Calculations on Hf2Ti2CN3 (P-3m1) with optB86b-vdW yield a density of electronic states g(E) within roughly 0.2 eV on either side of the Fermi level of 0.311 states/eV per atom.
Calculations on argutite (germania) (under uniaxial strain of +2.4% in the [110] direction) with HSE06 yield a theoretical band gap E_g of 3.55 eV. In experiments on unstrained GeO2 (rutile, P42/mnm), the band gap is 4.68 eV (10 K, optical absorption).